Crystal  Space group  Theory  Result  measured
Ca$_{4}$Mg$_{3}$Zn$_{2}$  #12  DFT-r2SCAN  resistivity times mean free path along worst axis 25.3 ×10⁻¹⁶ Ω m²  -
RhAl5  Pmma  DFT-r2SCAN  resistivity times mean free path along worst axis 23.4 ×10⁻¹⁶ Ω m²  -
F$_{5}$Pt  #15  r2SCAN+rVV10 shifted to the HSE06 gap  refractive index at 589 nm (along c) 2.52; refractive index at 589 nm (along b) 2.67; refractive index at 589 nm (perpendicular to the bc plane) 2.70  -
LiNbO$_{3}$  #62  DFT-r2SCAN  field gradient Vzz (Li) 0.135 ×10²¹ V/m²; field gradient's asymmetry (Li) 0.97; quadrupole coupling size (Li) 0.130 MHz; highest NQR line (Li) 0.075 MHz; field gradient Vzz (Nb) 1.36 ×10²¹ V/m²; field gradient's asymmetry (Nb) 0.55  LiNbO3 (R3c): quadrupole coupling 0.0552 MHz (for Li, for ⁷Li)
monoclinic C10H8AgN3O2  P2/c, no. 13  r2SCAN+rVV10 shifted to the HSE06 gap  theoretical onset above band gap 1.08 eV; onset of direct absorption at 10 per μm 4.74 eV; direct absorption at 589 nm 0.00 per μm; efficiency of an ideal solar cell 0.5 μm thick by direct absorption 5.4 %  -
C$_{10}$H$_{28}$ClN$_{5}$O$_{11}$S  #5  r2SCAN+rVV10 shifted to the HSE06 gap  refractive index at 589 nm (at 4° from c) 1.54; refractive index at 589 nm (along b) 1.62; refractive index at 589 nm (nearly perpendicular to the bc plane) 1.63  -
caoxite (CaC$_{2}$O$_{4}$·3H$_{2}$O)  -  r2SCAN+rVV10 shifted to the HSE06 gap  onset of direct absorption at 1 per μm 5.76 eV; theoretical onset above band gap 0.32 eV; onset of direct absorption at 10 per μm 6.44 eV; direct absorption at 589 nm 0.00 per μm; efficiency of an ideal solar cell 0.5 μm thick by direct absorption 0.0 %  -
BrCl$_{5}$Cs$_{2}$Os  #107  r2SCAN+rVV10  electron mass (in the ab plane) 3.7 m_e; electron mass (along c) 9.8 m_e  -
Se$_{5}$Y$_{6}$Zn  #12  DFT-r2SCAN  colour CIELAB (L*) 66; colour CIELAB (a*) 1; colour CIELAB (b*) 11; colour CIELAB (C*) 11  -
IrLi$_{7}$O$_{6}$  #146  DFT-r2SCAN  mean spins with what they induce (Ir) 1.92 μB  -
TaNbMo4  Cmmm  DFT-r2SCAN  states at Fermi level with spin-orbit coupling 0.41 per eV per atom  -
ordered W$_{0.5}$Mo$_{0.5}$MnP$_{2}$  #187  DFT-r2SCAN  colour CIELAB (L*) 76; colour CIELAB (a*) 0.00; colour CIELAB (b*) 1; colour CIELAB (C*) 1  -